Calculated properties

## trigonal LiNiSSe (P3m1, #156), (11-20) facet, thickness t = 3.5 Å
GGA-PBE results
remark: doubtful: it includes the strain energy of another functional's geometry
surface energy γ: 0.3 J/m2

## HfSeTe, Nb substituting for Hf in a sheet, 25% Nb
GGA-PBEsol results
remark: doubtful
vacuum work function: 4.9 eV

## thenardite (Na2SO4), (001) facet, thickness t = 6.2 Å
HSE06@PBE results
calculated E_g: 6.3 eV

## BiSb3Se3Te3, neutral vacancy on the Se sublattice (V_Se) (next to 2 Bi and 4 Sb) in a sheet, 20-atom supercell
GGA-PBE results
remark: doubtful
ionization potential (IP): 4.5 eV

## tetragonal BaFe2As2 (I4/mmm)
GGA-PBE results
remark: doubtful
density of electronic states g(E) within roughly 0.2 eV on either side of the Fermi level: 0.644 states/eV per atom

## trigonal Ga4PN3 (P3m1, #156)
r²SCAN results
remark: doubtful: it includes the strain energy of another functional's geometry
formation energy referenced to the P63mc phases of GaN and GaP: 212.6 meV per atom

## α-GaGeTe, neutral interstitial Cu (Cu_i), 24-site supercell, all Δμ = 0 relative to the elemental phases
r²SCAN+D3(BJ) results
defect formation energy: 1.7 eV

## tetragonal GeF2 (P41212, #92)
GGA-PBE results
formation energy per atom: -2.1 eV/atom
experiment: GeF2 (P212121): formation enthalpy = -157.35 kcal/mol (298 K)

## cubic CaZn3F8 (Pm-3m, #221)
r²SCAN results
hole effective mass (harmonic mean over directions): 2.135 m_e

## ilmenite-type ZnSnO3 (R-3), (0001) surface, 9.5 Å film
GGA-PBE results
surface energy γ: 0.3 J/m2

## cubic Ir2Zn11 (I-43m, #217), Ni substituting for Ir (Ni_Ir), 1 of 4 replaced
LAK results
density of electronic states g(E) within roughly 0.4 eV on either side of the Fermi level: 0.233 states/eV per atom

## tetragonal YInN2 (I41/amd, #141), (001) facet, thickness t = 9.3 Å
GGA-PBEsol results
vacuum work function: 3.8 eV

## tetragonal BaNi2As2 (I4/mmm)
GGA-PBE results
density of electronic states g(E) within roughly 0.2 eV on either side of the Fermi level: 0.761 states/eV per atom

## tetragonal Lu2NbVO8 (I-4, #82), Eu substituting for Lu (Eu_Lu) (site 2 of 2), 1 of 4 replaced
HSE06 results
calculated occupied-unoccupied gap: 3.505 eV
net spin magnetization integrated over the cell: 6 Bohr magnetons
highest spin moment of any atom: 5.895 Bohr magnetons

## trigonal ordered Mg0.5Cd0.25Zn0.25Te (P3m1, #156), Sb substituting for Cd (Sb_Cd), 1 of 4 replaced
WC results
remark: doubtful: the moment doesn't fit the electron count, so bands are partly filled on this k-mesh
net spin magnetization integrated over the cell: 0.720 Bohr magnetons
highest spin moment of any atom: 0.387 Bohr magnetons

## PtCuAl3 (P3m1), neutral Pt interstitial, 30-atom cell
LDA results
density of electronic states g(E) within roughly 0.4 eV on either side of the Fermi level: 0.222 states/eV per atom

## orthorhombic TiNbO4 (Pmma, #51), neutral Ti on the Nb site (Ti_Nb), 24-atom supercell
GGA-PBEsol results
density of electronic states g(E) within roughly 0.4 eV on either side of the Fermi level: 0.572 states/eV per atom

## monoclinic ordered NbBr2.5Cl1.5 (Cm, #8)
r²SCAN+D3(BJ)-ATM results
formation energy referenced to the C2/m phases of NbCl4 and NbBr4: 13.86 meV per atom

## trigonal AlBN2 (P3m1, #156), (11-20) facet, thickness t = 7.1 Å
LDA results
calculated lowest direct band-gap energy E_dir: 2.479 eV

## monoclinic Bi2Te2Se (P2/m, #10)
optB88-vdW results
formation energy per atom: -0.3 eV/atom
experiment: Bi2Te2Se (R-3m): formation enthalpy = -112 kJ/mol

## tetragonal FeTe (P4/nmm, #129), 2D sheet, 3 layers thick
LDA results
vacuum work function: 4.4 eV
experiment: FeTe (P4/nmm): work function = 4.43 eV (film, 10 layers, (001) face, UPS)

## trigonal TiMoS2Te2 (P3m1, #156), Sn substituting for Ti (Sn_Ti), 1 of 4 replaced
PBE+D3(BJ) results
cell parameter a: 3.403 Å
unit-cell edge length c: 13.03 Å
⟨d⟩ from the doped site to its 3 NNs: 2.533 Å
volumetric strain based on volume per atom: 2.654 %

## ZrS2, 2D sheet, in-plane strain ε_xx = ε_yy = +1%
revPBE results
electron affinity: 5.2 eV

## rhombohedral CuInSe2 (R3m, #160), (11-20) facet, thickness t = 6.1 Å
GGA-PBEsol results
ionization potential (IP): 4.9 eV
experiment: CuInSe2 (I-42d): ionisation energy = 5.65 eV (single crystal, (011) face, photoelectron spectroscopy)

## monoclinic NbW2S6 (Cm, #8)
r²SCAN+rVV10 results
density of electronic states g(E) within roughly 0.2 eV on either side of the Fermi level: 0.313 states/eV per atom

## Ta2Mo (Fmmm), (001) surface, 20.4 Å film
GGA-PBE results
vacuum work function: 4.7 eV

## AuCuSn2 (Imm2)
PET-OMat-S (machine-learned potential) results
formation energy per atom: -0.1 eV/atom

## wurtzite InP (P63mc, #186), (10-10) facet, thickness t = 10.7 Å
PET-OMAD-S (machine-learned potential) results
surface energy γ: 0.6 J/m2
experiment: InP (F-43m): surface energy = 0.86 J/m² (single crystal, (110) face, indentation bend fracture)

## rock-salt GdN
GGA-PBE results
cell parameter a: 4.985 Å
crystallographic density D_x: 9.183 g/cc
nearest-neighbor distance averaged over all atoms: 2.492 Å
minimum interatomic distance: 2.492 Å
experiment: a = 4.98 Å, density = 9.1 g/cm³ (NaCl type)

## InGaSe2, sheet
r²SCAN results
remark: doubtful
ionization potential (IP): 6.3 eV

## rhombohedral ordered AlP0.5As0.5 (R3m, #160)
GGA-PBEsol results
calculated E_g: 1.2 eV

## monoclinic RuCoGeSi (P21, #4), (100) facet, thickness t = 13.9 Å
SevenNet-l3i5 (machine-learned potential) results
surface energy γ: 1.7 J/m2